Computed values

SOGGA gives Cr2FeAl in Immm a density of states within about 0.4 eV of the Fermi level of 0.781 states/eV per atom.

PET-OMat-S (machine-learned potential) gives tetragonal FeSi₂ (iron disilicide) in P4/mmm a volume of 12.5 Å³ per atom. In the lab, it shows a volume of 12.88 Å³/atom (diffraction).

r2SCAN+rVV10 gives orthorhombic rubidium thallium fluoride RbTlF₂ in Pmmn (2 + 2 superlattice) a formation energy of -2.36 eV per atom.

OFR2 gives tetragonal intermetallic MgTaAu₂ in P4/mmm a volume of 17.0 Å³ per atom.

DFT (PBEsol) gives rhombohedral lanthanum praseodymium copper oxide LaPrCu₂O₆ in R3̄ (2 + 2 superlattice) a density of states within about 0.4 eV of the Fermi level of 0.815 states/eV per atom, a spin polarisation near the Fermi level of 62.51 % and a largest spin moment on one atom of 1.454 μB.

rSCAN predicts that tetragonal In₂AsP in P4/mmm (1 + 1 superlattice) has a calculated band gap of 0.00 eV.

DFT (PBEsol) gives NiGe2 in Pnnm a formation energy of -0.20 eV per atom.

vdW-DF predicts that Mn2FeAl in P4/mmm has a density of states within about 0.4 eV of the Fermi level of 0.896 states/eV per atom, a spin polarisation near the Fermi level of 8.52 % and a largest spin moment on one atom of 1.812 μB.